Calculated properties

- D019 ZrNi3, compare: elements: RPBE RPBE equilibrium volume 13.52 Å3/atom, E_form (GGA-RPBE) -0.462 eV per atom; vs experimental value: volume = 13.27 Å³/atom (diffraction)
- orthorhombic YCuO3 (yttrium copper oxide) (space group No. 57), compare: mixture: RPBE RPBE equilibrium volume 12.80 Å3/atom, E_form (GGA-RPBE) -1.899 eV per atom